## MoP [P-6m2], +3.6% shear strain between [11-20] and [0001]
v2-sregTM results
density of states within about 0.2 eV of the Fermi energy: 0.400 states/eV per atom
Fermi velocity averaged over the Fermi surface: 6.030 10⁵ m/s

## FeCs2Se2O6 [R-3m]
OFR2 results
remark: doubtful
hole conductivity effective mass (directional harmonic mean): 8.479 m0

## Al7Pd3 [Im-3m]
TM results
ΔH_f: -0.5 eV per atom

## Bi2CaO4 [Fd-3m]
AM05 results
volume per atom: 17 Å³/atom

## Ag5Ti2 [R-3m]
DFT (r2SCAN) results
density of states within about 0.2 eV of the Fermi energy: 0.529 states/eV per atom

## Cu2USi2 [P4/nmm], +1% biaxial strain in the (100) plane
DFT-PBEsol results
volume per atom: 15 Å³/atom
expt.: unstrained Cu2USi2 (I4/mmm): volume = 15.75 Å³/atom (diffraction)

## Cu2Ni9Fe [P4/mmm], +2.4% uniaxial strain along [001]
WC results
net spin moment: 0.6 μB per atom

## Ag5Pd5Sn2 [Pmm2], Pmm2 order with 58% unlike pairs
WC results
remark: doubtful: it includes the strain energy of another functional's geometry
ΔH_f: -0.2 eV per atom

## Hf2Co6C [Fm-3m]
PBEsol+SOC results
density of states within about 0.2 eV of the Fermi energy: 0.568 states/eV per atom
max. atomic spin moment m_s: 0.366 μ_B
largest magnitude of the atomic orbital moment μ_L: 0.017 μ_B

## ordered Hg0.6Zn0.4S [Cm]
DFT (r2SCAN) results
theoretical minimum direct band gap: 0.641 eV

## Ru2Ir3Co [Amm2], -2% uniaxial strain along [100]
SevenNet-0 (machine-learned potential) results
volume per atom: 14 Å³/atom

## AlPdU [P-62m]
DFT-PBEsol results
volume per atom: 19 Å³/atom

## MgBaAsH [P4/nmm]
hybrid DFT (HSE06) results
elastic stiffness c33: 45.61 GPa
elastic stiffness c44: 28.13 GPa
Voigt-Reuss-Hill Poisson ratio ν_VRH: 0.220
longitudinal sound speed in the polycrystalline material: 4.169 km/s
transverse elastic wave velocity in the polycrystal: 2.497 km/s
Debye temperature from elastic constants: 289.1 K

## SnCdO3 [R-3c], -1% biaxial strain in the (0001) plane
DFT (r2SCAN) results
theoretical VBM–CBM gap: 1.6 eV
expt.: unstrained SnCdO3 (perovskite): band gap = 3.0 eV

## InGaAl2N4 [C2/m]
TASK results
hole conductivity effective mass (directional harmonic mean): 0.830 m0

## NiCrSi [Pnma], spins up-up-down-down
DFT (r2SCAN) results
max. atomic spin moment m_s: 3.014 μ_B